DFT results

| crystal | symmetry | system | measured | functional | result |
|---|---|---|---|---|---|
| MgZn₃Te₄ | I4̄2m | - | - | HSE06 | volume 30.2 Å³/atom |
| (100) Pb₃TeO₆ surface | C2/c | - | - | r²SCAN+rVV10 | surface energy 0.47 J/m2 |
| Cu2CdGeTe2Se2 | C2 | - | - | r²SCAN+rVV10 | formation energy -0.29 eV/atom |
| columbite-type zinc metavanadate | - | - | - | r²SCAN | formation energy -2.32 eV/atom |
| moganite (silicon(IV) oxide) | - | Bi_{Si} defect | - | the study of a defect (r²SCAN, along one configuration coordinate) | width of the defect's emission band at half its height, at 300 K 0.76 eV; defect's Huang-Rhys factor 12.9 |
| Ga₄Sb₂O₉ | Pbam | - | - | r²SCAN | bulk modulus 108 GPa |
| Zr4CuN2 | Cmcm | (023) surface | - | r²SCAN | surface energy 1.99 J/m2 |
| Ba₂H₃I | P3̄m1 | - | - | r²SCAN | density 4.71 g/cm³; energy above competing phases -13 meV/atom; cohesive energy 3.11 eV/atom |
| G-phase MnAl₁₂ | - | - | - | r²SCAN | largest atomic moment 2.09 μB; magnetisation 0.00 T; size of the spin polarisation at Fermi level 0.00 %; lead of parallel spins over the best other order -97 meV per magnetic atom |
| B2 YRh | Pm-3m | - | volume 19.77 Å³/atom (diffraction) | LDA | volume 18.8 Å³/atom |
| Sc₂IrO₆ | P4₂/mnm | - | - | r²SCAN | volume 11.7 Å³/atom |
| CaNiSi₃ | Cmmm | - | - | r²SCAN | density 3.65 g/cm³; energy above competing phases 13 meV/atom; cohesive energy 4.64 eV/atom; states at Fermi level 0.28 per eV per atom |
| Hf₃MnRu₄ | P4/mmm | - | - | r²SCAN | volume 16.1 Å³/atom |
| Mn₂Co₅SiB₂ | P4/mbm | face: (3 1 1) | - | a learned potential, on slabs that it relaxed and DFT didn't | mean surface energy of the equilibrium shape, from slabs that a learned potential relaxed and DFT didn't 2.81 J/m²; share of the equilibrium shape on its main form of face, from slabs that a learned potential relaxed and DFT didn't 40 %; flatness of the equilibrium shape, from slabs that a learned potential relaxed and DFT didn't 1; elongation of the equilibrium shape, from slabs that a learned potential relaxed and DFT didn't 1.028; sphericity of the equilibrium shape, from slabs that a learned potential relaxed and DFT didn't 0.97; share of the equilibrium shape on {311}, from slabs that a learned potential relaxed and DFT didn't 40 % |
| ScHf3N4 | Cmmm | neutral N vacancy, N-rich | - | r²SCAN | formation energy 3.78 eV |
| Ti₃MoIr₂ | P3̄m1 | - | - | r²SCAN | density 11.57 g/cm³; energy above competing phases -57 meV/atom; cohesive energy 6.51 eV/atom; states at Fermi level 0.19 per eV per atom |